Computed values

When the Ge<sub>Al</sub> defect (3-fold site) in Ba<sub>3</sub>Al<sub>5</sub> (space group P6<sub>3</sub>/mmc, no. 194) (1 out of 20) is calculated with DFT-HSE06, the density of states within about 0.4 eV of the Fermi level is 0.330 states/eV per atom. When the neutral Ga<sub>Rh</sub> defect in Sc<sub>3</sub>RuRh<sub>2</sub>Ga<sub>3</sub> (space group P-62m, no. 189) (27-atom simulation cell) is calculated with DFT-HSE06, the density of states within about 0.4 eV of the Fermi level is 0.520 states/eV per atom. We ran HSE12s on a RbCl<sub>3</sub>(100) slab (space group P-1, no. 2) (16.5 Å thick film) and found that its calculated band gap is 3.71 eV. When the Ag<sub>In</sub> defect in Ti<sub>5</sub>In<sub>2</sub>Bi (space group I4/mmm, no. 139) (1 out of 8) is calculated with DFT-PBEsol, the substitution energy is 0.53 eV. When the neutral V<sub>O</sub> defect in a sheet of LaOAt (24-atom simulation cell) is calculated with DFT-r2SCAN, the height between the outermost atoms is 6.413 Å, the mean outward shift of the defect site's first shell of neighbours is 0.060 Å and the largest shift of a host atom is 0.060 Å. When BaAu<sub>3</sub>Si (space group P2<sub>1</sub>/m, no. 11) is calculated with DFT-PBEsol, the lattice constant a is 4.600 Å, the lattice constant b is 9.141 Å and the lattice constant c is 5.221 Å. We ran DFT-r2SCAN on the neutral V<sub>Ir</sub> defect (site 2 of 3) in Mo<sub>2</sub>Ir<sub>5</sub>Pt (space group Amm2, no. 38) (32-atom simulation cell) and found that its density of states within about 0.4 eV of the Fermi level is 0.707 states/eV per atom. When the P<sub>Sb</sub> defect (site 2 of 4) in Ga<sub>2</sub>Al<sub>3</sub>AsSb<sub>4</sub> (space group P1, no. 1) (1 out of 12) is calculated with optB86b-vdW, the calculated widest gap near the Fermi level is 0.432 eV and the calculated gap between filled and empty levels is 0.432 eV. We ran r2SCAN+D3(BJ) on a sheet of Hf2TiTe6 (space group R-3) (2 layers) (remark: doubtful: the k-mesh, or the interpolation on it, may be too coarse) and found that its density of states within about 0.2 eV of the Fermi level is 0.334 states/eV per atom. When the Cl<sub>Se</sub> defect (site 5 of 7) in Hf<sub>3</sub>ZrSe<sub>7</sub>Te (space group P3m1, no. 156) (1 out of 21) is calculated with HSE06+D3(BJ) (remark: doubtful: it includes the strain energy of another functional's geometry), the substitution energy is -0.12 eV. When a chalcopyrite silver indium selenide(110) slab (10.7 Å thick film) is calculated with DFT-HSE06, the calculated band gap is 1.88 eV. When bulk AgInSe2 (chalcopyrite, I-42d) is measured, the band gap is 1.23 eV (200 K, optical absorption). When a Ru<sub>3</sub>Co<sub>3</sub>Ni<sub>2</sub>Al<sub>4</sub>(100) slab (space group P2/m, no. 10) (6.1 Å thick film) is calculated with DFT-PBEsol, the mean distance to the nearest neighbour is 2.431 Å, the distance between the film's outermost nuclei is 4.241 Å and the shortest distance between two atoms is 2.361 Å. When a HgZnS<sub>2</sub>(010) slab (space group Pna2<sub>1</sub>, no. 33) (7.9 Å thick film) is calculated with DFT-HSE06, the calculated smallest direct gap is 2.608 eV. When a TiPdNiGa(110) slab (space group F-43m, no. 216) (8.5 Å thick film) is calculated with MVS, the calculated band gap is 0.00 eV. When RuCuO<sub>4</sub> (space group Pnc2, no. 30) is calculated with r2SCAN+rVV10 (remark: doubtful: a missing or small moment may come from starting with too little spin, or none), the density of states within about 0.4 eV of the Fermi level is 0.540 states/eV per atom. When the Pd<sub>Ni</sub> defect (site 2 of 2) in TiNi<sub>3</sub>Si<sub>8</sub> (space group R-3m, no. 166) (1 out of 12) is calculated with DFT (LDA) (remark: doubtful: it includes the strain energy of another functional's geometry), the substitution energy is 0.89 eV. We ran r2SCAN+D3(BJ)+SOC on Pt<sub>8</sub>Sn (space group I4/mmm, no. 139) (remark: doubtful: it includes the strain energy of another functional's geometry) and found that its formation energy is -0.15 eV/atom. We ran PET-MAD-S 1.6 (machine-learned potential) on the neutral V<sub>Te</sub> defect (6-fold site) in La<sub>4</sub>Te<sub>7</sub> (space group Cmm2, no. 35) (La-rich limit, 33-atom supercell) and found that its formation energy is -1.38 eV. When a neutral Si interstitial in Y3AuAl3Si2 (space group P31m) (27-atom cell, from the pure elements) is calculated with r2SCAN+SOC (remark: doubtful: it includes the strain energy of another functional's geometry), the formation energy is 3.15 eV. We ran PET-MAD-S 1.6 (machine-learned potential) on RaBiSbO<sub>6</sub> (space group C2, no. 5) and found that its volume is 17.1 Å³/atom. When a Sc<sub>2</sub>InAlN<sub>4</sub>(110) slab (space group P4/mmm, no. 123) (4.4 Å thick film) is calculated with HSE12, the calculated smallest direct gap is 1.801 eV. We ran DFT-PBEsol on Mn7CdO12 (space group Im-3) and found that its density of states within about 0.4 eV of the Fermi level is 0.353 states/eV per atom, its spin polarisation near the Fermi level is -2.08 % and its largest spin moment on one atom is 3.401 μB. We ran DFT-HSE06 on the (001) surface of Ta2TiO6 (space group P42/mnm) (17.8 Å film) and found that its net magnetic moment is 0.11 μB/atom. We ran DFT-HSE06 on a Rh<sub>3</sub>In(100) slab (space group Pmmn, no. 59) (9.0 Å thick film) (remark: doubtful: it includes the strain energy of another functional's geometry) and found that its surface energy is 1.54 J/m2.